Computed values

[GGA-PBEsol] La₂ScZn (P4mm): calculated density = 6.213 g/cm3, mean nearest-neighbour (NN) spacing = 3.081 angstrom, lattice parameter a = 3.535 angstrom, cell length c = 8.301 angstrom, avg. NN distance at the Zn site (4 neighbors) = 2.840 angstrom
[r²SCAN] ordered Ta₀.₅Nb₀.₅Pt₂Al₃ (I4/mmm): calculated density = 11.03 g/cm3, mean nearest-neighbour (NN) spacing = 2.601 angstrom, lattice parameter a = 4.043 angstrom, cell length c = 22.39 angstrom, avg. NN distance at the Pt site (8 neighbors) = 2.692 angstrom
[r²SCAN] Ca4Au (Pm-3m): calculated density = 3.056 g/cm3, mean nearest-neighbour (NN) spacing = 3.135 angstrom, lattice parameter a = 5.790 angstrom, avg. NN distance at the Au site (6 neighbors) = 2.895 angstrom
[GGA-PBEsol] GdFe2 (Fd-3m) (remark: not the ground state): calculated density = 9.892 g/cm3, mean nearest-neighbour (NN) spacing = 2.663 angstrom, lattice parameter a = 7.122 angstrom, avg. NN distance at the Gd site (16 neighbors) = 2.985 angstrom [measured: a = 7.4 Å (X-ray diffraction)]
[r²SCAN] Ti₃In₂Al (P4/mmm): calculated density = 6.163 g/cm3, mean nearest-neighbour (NN) spacing = 2.875 angstrom, lattice parameter a = 2.936 angstrom, cell length c = 12.51 angstrom, avg. NN distance at the Ti site (12 neighbors) = 2.941 angstrom
[r²SCAN] SrAgBi (P6̄m2): calculated density = 7.188 g/cm3, mean nearest-neighbour (NN) spacing = 3.071 angstrom, lattice parameter a = 4.844 angstrom, cell length c = 4.598 angstrom, avg. NN distance at the Ag site (3 neighbors) = 2.797 angstrom
[r²SCAN] RbY₂TlTe₄ (P6̄m2): calculated density = 5.587 g/cm3, mean nearest-neighbour (NN) spacing = 3.223 angstrom, lattice parameter a = 4.475 angstrom, cell length c = 16.77 angstrom, avg. NN distance at the Te site (3 neighbors) = 3.107 angstrom
[r²SCAN] MgIn₂Se₄ (magnesium indium selenide) (I4̄2m): calculated density = 4.710 g/cm3, mean nearest-neighbour (NN) spacing = 2.589 angstrom, lattice parameter a = 5.816 angstrom, cell length c = 11.88 angstrom, avg. NN distance at the In site (4 neighbors) = 2.608 angstrom
[HSE] CsNa₂Bi (Fm3̄m): calculated density = 4.652 g/cm3, mean nearest-neighbour (NN) spacing = 3.556 angstrom, lattice parameter a = 8.212 angstrom, avg. NN distance at the Bi site (8 neighbors) = 3.556 angstrom
[GGA-PBEsol] Bi2O2Te (Fmmm): calculated density = 9.645 g/cm3, mean nearest-neighbour (NN) spacing = 2.549 angstrom, average distance from Te to its 20 nearest neighbors = 3.646 angstrom
[r²SCAN] Na₂HfCl₄Br₂ (I4/m): calculated density = 3.341 g/cm3, mean nearest-neighbour (NN) spacing = 2.577 angstrom, lattice parameter a = 7.625 angstrom, cell length c = 8.996 angstrom, avg. NN distance at the Na site (12 neighbors) = 3.677 angstrom
[r²SCAN] MgZrIrIn (F4̄3m), biaxial ε_∥ = +3%, (001) plane: calculated density = 9.580 g/cm3, mean nearest-neighbour (NN) spacing = 2.879 angstrom, minimum first-shell distance around Ir = 2.879 angstrom, distance from Ir to its farthest first-shell neighbor = 2.879 angstrom, (001) out-of-plane strain = -3.833 %
[r²SCAN] Ta₂CAs (R3m): calculated density = 13.19 g/cm3, mean nearest-neighbour (NN) spacing = 2.328 angstrom, lattice parameter a = 3.291 angstrom, cell length c = 18.08 angstrom, avg. NN distance at the Ta site (3 neighbors) = 2.224 angstrom
[r²SCAN] BaPd₄O₈ (R3̄m): calculated density = 5.501 g/cm3, mean nearest-neighbour (NN) spacing = 2.095 angstrom, lattice parameter a = 6.209 angstrom, avg. NN distance at the Pd site (6 neighbors) = 2.058 angstrom
[r²SCAN] Zr4O2SbS (P-6m2): calculated density = 7.045 g/cm3, mean nearest-neighbour (NN) spacing = 2.429 angstrom, lattice parameter a = 3.468 angstrom, cell length c = 12.47 angstrom, avg. NN distance at the O site (6 neighbors) = 2.303 angstrom
[r²SCAN] CuAl (P42/mmc): calculated density = 5.681 g/cm3, mean nearest-neighbour (NN) spacing = 2.597 angstrom, lattice parameter a = 5.430 angstrom, cell length c = 3.589 angstrom, avg. NN distance at the Cu site (12 neighbors) = 2.645 angstrom [measured: CuAl (η, C2/m): density 5.31 g/cm³]
[HSE] Ga2AsSb (I-42d): calculated density = 5.412 g/cm3, mean nearest-neighbour (NN) spacing = 2.520 angstrom, lattice parameter a = 5.916 angstrom, cell length c = 11.79 angstrom, average distance from Ga to its 4 nearest neighbors = 2.561 angstrom
[r²SCAN] InPS₃ (Immm): calculated density = 3.229 g/cm3, mean nearest-neighbour (NN) spacing = 2.269 angstrom, lattice parameter a = 7.023 angstrom, unit cell dimension b = 7.888 angstrom, cell length c = 8.985 angstrom, avg. NN distance at the In site (13 neighbors) = 3.535 angstrom
[GGA-PBEsol] In2PbICl5 (P1): calculated density = 4.523 g/cm3, mean nearest-neighbour (NN) spacing = 2.656 angstrom, lattice parameter a = 7.073 angstrom, unit cell dimension b = 7.208 angstrom, cell length c = 7.249 angstrom, average distance between each I atom and its closest neighbour = 2.883 angstrom
[r²SCAN] BaPt₂Au₃ (Cmmm): calculated density = 14.79 g/cm3, mean nearest-neighbour (NN) spacing = 2.841 angstrom, lattice parameter a = 5.650 angstrom, unit cell dimension b = 9.922 angstrom, cell length c = 4.479 angstrom, average distance from Pt to its 6 nearest neighbors = 2.773 angstrom
[r²SCAN] ordered Hg₀.₅Zn₀.₅O (I4̄2d): calculated density = 8.614 g/cm3, mean nearest-neighbour (NN) spacing = 2.041 angstrom, lattice parameter a = 4.997 angstrom, cell length c = 9.201 angstrom, avg. NN distance at the Hg site (4 neighbors) = 2.276 angstrom
[r²SCAN] ordered Mg₀.₈Hg₀.₂O (I4/m): calculated density = 5.978 g/cm3, mean nearest-neighbour (NN) spacing = 2.062 angstrom, lattice parameter a = 6.980 angstrom, cell length c = 4.308 angstrom, avg. NN distance at the Mg site (6 neighbors) = 2.162 angstrom
[r²SCAN] ZrVN2 (P-6): calculated density = 6.345 g/cm3, mean nearest-neighbour (NN) spacing = 2.040 angstrom, lattice parameter a = 5.180 angstrom, cell length c = 5.751 angstrom, V-site bond distance averaged over the first neighbor shell = 2.054 angstrom
[r²SCAN] In3Al2P2Bi3 (R3m): calculated density = 5.899 g/cm3, mean nearest-neighbour (NN) spacing = 2.661 angstrom, lattice parameter a = 4.403 angstrom, cell length c = 54.70 angstrom, avg. NN distance at the Bi site (4 neighbors) = 2.787 angstrom